compound	space group	case	method	remark	CBM effective mass [m_e]	measured
C30H20	P-1	-	LDA	doubtful	5.40	-
Mg2SnSiAs4	I-4	-2% (100) biaxial strain	PBEsol	-	0.11	-
CdSn2ZnO4	Imm2	-	AK13	-	1.58	-
LaBiCu2O4	P-3m1	-	LDA	-	0.85	-
Mg2ZrTiO6	R3	-2.4% (11-20) biaxial strain	r2SCAN	doubtful	4.69	-
6H-SiC	-	-	GFN1-xTB (tight binding)	-	0.61	electron mass 0.69 m_e (6H)
pyrochlore Lu2Pt2O7	-	-2.4% (111) biaxial strain	PBEsol	-	1.14	-
cubic SrTiO3	Pm-3m	applied [001]–[110] shear of +3%	HSE06	-	0.58	SrTiO3 (Pm-3m): electron mass 1.8 mₑ (roughly, a density-of-states mass, at light doping, below 9 K, from the electronic specific heat, on Nb-doped single crystals)
In2ScAl2N5	I-4m2	-	r2SCAN	-	0.24	-
SbOBr	P4/nmm	+3% (001) biaxial strain	r2SCAN+D3(BJ)	-	0.35	-
BaCaMg4As4	Cmmm	-	r2SCAN	-	0.29	-
C12H30I4N2	C2/m	at 1.5 GPa	HLE17	doubtful	3.36	-
CsInSe3	Cc	-	r2SCAN	-	0.73	-
C2As2F12N2Te4	P21/c	at 2 GPa	LDA	-	1.40	-
ZnGa2O4 spinel	-	+0.8% strain applied along the [001] axis	PBEsol+U	-	0.24	-
CrO	P42/mmc	-2.4% biaxial strain parallel to (001), zero out-of-plane strain	TASK	-	0.88	-
RbMgCrCl6	P312	same cell size and shape as RbMgCrBr6	r2SCAN	doubtful	6.64	-
CaHfN2O8	P-3	same cell size and shape as SrHfN2O8	PBEsol	doubtful	3.54	-
C18H14O2Te2	P-1	-	rVV10	-	0.65	-
Pb3CdTe4	R-3m	+2.4% biaxial strain in the (0001) plane, other dimensions held	PBEsol	-	0.14	-
Ca2P2O7	C2/m	-	PBEsol	-	0.51	-
InAlSe2	I-42d	at 1 GPa	WC	-	0.32	-
KInAs	C2/m	same cell size and shape as RbInAs	PBEsol	doubtful: the gap is so narrow that the bands may be inverted	0.15	-
CdZn4S2Se3	I-4m2	-	r2SCAN-L	-	0.14	-
C20H16Br2	P-1	at 1.5 GPa	HSE06+D3	-	1.46	-
Mo3SSe5	Cm	+1.5% biaxial strain parallel to (001), zero out-of-plane strain	rev-vdW-DF2	doubtful	0.65	-
RbY2TlSe4	P-6m2	-	rMS-RPBEl	-	0.76	-
Lu2Se3	R-3m	-	r2SCAN+D3(BJ)	-	0.48	-
wurtzite MgTe	-	applied [1-100]–[11-20] shear of +1.8%	HSE06	-	0.18	-
La2Y3LuO9	P3m1	-	r2SCAN	-	1.08	-
CuH	P63mc	+1.2% biaxial strain in the (0001) plane	PBEsol	-	0.16	-
LaLuCl2Br4	C2	-	r2SCAN+D3(BJ)	doubtful	3.51	-